Simulation summary

| Formula | Symmetry | Case | Functional | Remark | Result | experimental value |
|---|---|---|---|---|---|---|
| IrRhZnAl | P-43m | - | rev-vdW-DF2 | - | density of states within about 0.4 eV of the Fermi energy 0.308 states/eV per atom | - |
| ScCdGa | P-6m2 | keeping the ScAgGa lattice | OFR2 | - | R at 589 nm 49.11 %; n(589 nm) 3.079; extinction coefficient at 589 nm 2.750; n(193 nm) 0.797; extinction coefficient at 193 nm 2.260 | - |
| tausonite (SrTiO3) | - | +2.4% isotropic strain within the (111) plane | r2SCAN | without LO-TO splitting | top zone-centre optical mode 512 cm⁻¹ | unstrained SrTiO3 (cubic perovskite, Pm-3m): highest zone-centre phonon = 546 cm⁻¹ (earlier experimental reports) |
| Zr4NiGaN2 | P-6m2 | - | PBEsol | - | atomic volume 15 A^3/atom | - |
| C10H6As4S4 | Fmmm | - | HISS | - | computed min. direct gap 0.693 eV | - |
| SrAuBiSe3 | P21/m | - | PBEsol | - | density 7.940 g/cm3; ⟨d_NN⟩ 2.768 Å; a 8.246 Å; unit-cell parameter b 4.061 Å; lattice parameter c 9.793 Å; conventional unit cell angle β 111.3 deg | - |
| Ba3Fe2CuO8 | Pmmm | - | MS0 | - | density of states within about 0.4 eV of the Fermi energy 0.170 states/eV per atom; spin polarization around the Fermi energy 10.32 %; maximum atom-resolved spin moment 3.506 μ_B | - |
| C8H12 | C2/c | at 2 gigapascals | HSE06+D3(BJ) | - | computed electronic band gap 7.3 eV | - |
| SiGe7 | P-4m2 | uniaxial strain ε = +3% along [001] | M06 | - | computed electronic band gap 1.1 eV | - |
| La3CuSnS7 | P63 | - | SevenNet-0 (machine-learned potential) | - | ΔE_f -1.6 eV atom⁻¹ | - |
| SrNiYTaO6 | F-43m | - | PBEsol+U | - | electron effective mass m* 0.70 mₑ | - |
| MgBe3Ge4P8 | C2 | -2.25% (001) biaxial strain, out-of-plane dimension fixed | PBEsol | doubtful: two programs disagree under PBEsol | elastic strain energy 12.75 meV atom⁻¹ | - |
| Ti2CuAl | Pmmm | at 8 GPa | r2SCAN | - | a 2.811 Å; unit-cell parameter b 3.882 Å; lattice parameter c 10.40 Å; density 5.450 g/cm3; ⟨d_NN⟩ 2.538 Å; d_min(Ti–first shell) 2.465 Å | - |
| Bi4Sb2Se9 | Cm | - | HSE06+D3(BJ) | - | computed electronic band gap 0.6 eV | - |
| Ba2IrPtO6 | Fm-3m | - | LDA | doubtful: it includes the strain energy of another functional's geometry | ΔE_f -1.7 eV atom⁻¹ | - |
| Ba2CuNi3P8 | P-4m2 | -3.6% uniaxial strain along [110] | PBEsol | - | atomic volume 17 A^3/atom | - |
| PdS5 | C2/m | - | PBEsol | - | ΔE_f 0.0 eV atom⁻¹ | - |
| Cu2HgPbS2Te2 | Fmm2 | - | PET-OMAD-S (machine-learned potential) | - | atomic volume 26 A^3/atom | - |
| IrCu5 | R32 | -2.25% isotropic strain within the (10-10) plane | MGGAC | - | density of states within about 0.2 eV of the Fermi energy 0.406 states/eV per atom | - |
| Ta8Ru3Zn | P4/mmm | - | PBEsol | - | bulk modulus B 236 GPa | - |
| Pb2In2S3Po2 | P-3m1 | - | rev-vdW-DF2 | - | atomic volume 28 A^3/atom | - |
| Ba7Sb3N2 | I4/mmm | - | r2SCAN | - | atomic volume 35 A^3/atom | - |
| KNa2VO4 | I-42m | - | HSE06+BSE | - | binding energy E_bind of the lowest momentum-direct exciton 2.823 eV; energy of the lowest optically active exciton 3.163 eV; n_BSE(589 nm) 1.747 | - |
| Y3Co4As4 | Immm | - | HSE06 | doubtful: it includes the strain energy of another functional's geometry | ΔE_f -0.7 eV atom⁻¹ | - |